First-principles data

Compound, Space group, Case, lab value, Method, Remark, Result
Sn2Re2Se5Te3, P3m1, -, -, HSE, -, calculated electronic band gap 0.00 eV
Co2BiSbO8, Immm, -, -, MACE-MPA-0 (machine-learned potential), -, V/N 11.8 A^3/atom
Zn3SnHg2S6, P1, -, -, GGA-PBEsol, -, lowest zone-centre optic mode frequency (negative when imaginary) 32.25 cm^-1
In3Ga4AlSb8, Pm, -, -, GGA-PBEsol, -, reflectance at 589 nm 45.98 %; RI at 589 nm 4.822; imaginary part of the refractive index at 589 nm 1.345; RI at 193 nm 0.829; imaginary part of the refractive index at 193 nm 2.158
Ti4Ru2CoCu, Amm2, -, -, PBEsol+DMFT, -, largest screened d-shell local moment in the paramagnetic phase 0.327 μ_B; largest instantaneous d-shell moment m_inst 1.604 μ_B; quasiparticle mass enhancement 1/Z 1.278
Ba4AgAuO6, Cmcm, at 10 GPa, -, r²SCAN, -, hole eff. mass (directional harmonic avg.) 0.695 mₑ
Pd5Si, Amm2, keeping the Cu5Si lattice, -, GGA-PBEsol, -, DOS near EF (about ±0.2 eV) 0.623 states/eV per atom
V5CuSi2, P-4m2, -, -, TM, -, DOS near EF (about ±0.2 eV) 0.837 states/eV per atom
BiGa2FeO6, R3, on the lattice of BiIn2FeO6, -, HSE, -, magnetic moment per atom 0.50 μ_B/atom
NiTa2Cl12, P-1, -1.2% [100] uniaxial strain, -, r2SCAN+rVV10, -, longest Ta–X distance (X = first-shell neighbor) 2.467 Å; mean transverse normal strain 0.286 %
MgAg2MnO4, P2/m, "(001) biaxial strain, ε = -2.25%", -, N12, -, V/N 11.2 A^3/atom
YSc4AlN6, P3m1, -, -, GGA-PBEsol, -, stiffness matrix element C44 141.8 GPa; Poisson's ratio (Voigt–Reuss–Hill average) 0.218; vL (polycrystal) 9.230 km/s; transverse elastic wave velocity in the polycrystal 5.543 km/s; Debye temperature derived from elastic moduli 816.3 K
Y3SiN, Cmcm, -, -, WC, -, DOS near EF (about ±0.2 eV) 0.903 states/eV per atom
Cu3NS4, I-42m, keeping the Cu3BS4 lattice, -, DFT-LDA, -, calculated electronic band gap 0.00 eV
MnPt4Zn, P4/mmm, -, -, SOGGA11, not the ground state, magnetic moment per atom 0.69 μ_B/atom
Cr2ZrTi2CN4, Imm2, -, -, HSE, -, magnetic moment per atom 0.50 μ_B/atom
CoPt6Ni5, Immm, -, -, PET-OMat-S (machine-learned potential), -, Hill-averaged shear modulus GH 88.18 GPa; Young's modulus E in the Hill approximation 231.5 GPa; Poisson's ratio (Voigt–Reuss–Hill average) 0.312; vL (polycrystal) 4.524 km/s; transverse elastic wave velocity in the polycrystal 2.363 km/s; Debye temperature derived from elastic moduli 331.8 K
Ru2Mn, P-3m1, -, -, TM, not the ground state, formation energy per atom 0.22 eV/atom
ScWMo4, C2/m, -, -, SG4, -, calculated electronic band gap 0.00 eV
Sr2HfIrO6, C2/m, -, -, GGA-PBEsol, -, lowest zone-centre optic mode frequency (negative when imaginary) 50.73 cm^-1
YCdAl4, F-43m, -, -, AM05, -, DOS near EF (about ±0.2 eV) 0.716 states/eV per atom
Mo3RuCN, Imm2, +0.5% uniaxial strain along [100], -, GGA-PBEsol, -, ΔE vs. the undeformed cell 0.434 meV per atom; uniaxial stress (tension positive) 2.559 GPa
CuNCO, P2_1/m, "(001) biaxial strain, ε = +1.5%", -, HSE06+D3, -, longest O–X distance (X = first-shell neighbor) 1.179 Å; (001) out-of-plane strain -1.469 %
SrAu4As4, I4/m, -, -, GGA-PBEsol, -, lowest zone-centre optic mode frequency (negative when imaginary) 41.24 cm^-1
C2H4S2, Pna2_1, sheared by +1.5% between the [010] and [100] axes, -, r2SCAN+D3(BJ), doubtful: the cell may not be fully relaxed, calculated lowest direct bandgap 2.354 eV
RbPrSe2, R-3m, -, -, MS1, "doubtful: the run may have ended in a false, metastable or unconverged electronic or spin state", DOS near EF (about ±0.2 eV) 0.751 states/eV per atom; avg. Fermi velocity vF 0.420 10⁵ m/s; largest atomic spin magnetic moment 1.927 μ_B
Zr5N4, I4/m, -, -, MACE-MPA-0 (machine-learned potential), -, stiffness matrix element C44 107.5 GPa; Poisson's ratio (Voigt–Reuss–Hill average) 0.259; vL (polycrystal) 7.079 km/s; transverse elastic wave velocity in the polycrystal 4.036 km/s; Debye temperature derived from elastic moduli 559.3 K
C10O10Mn2, C2/c, keeping the C10O10Tc2 lattice, -, HSE12s, -, calculated lowest direct bandgap 3.761 eV
Ag2InBiI6, R3, -, -, r²SCAN, doubtful, electron effective mass m* 0.44 mₑ
InGa3P2Sb2, Cmm2, +3% [100] uniaxial strain, -, r²SCAN, -, calculated electronic band gap 0.26 eV
AsS, P6_3/mmc, -, "AsS (P21/c): volume 24.92 Å³/atom (293 K, diffraction)", r2SCAN+D3(BJ), -, V/N 18.3 A^3/atom
HfTi2SnS8, P3m1, -, -, SCAN+rVV10, -, hole eff. mass (directional harmonic avg.) 0.274 mₑ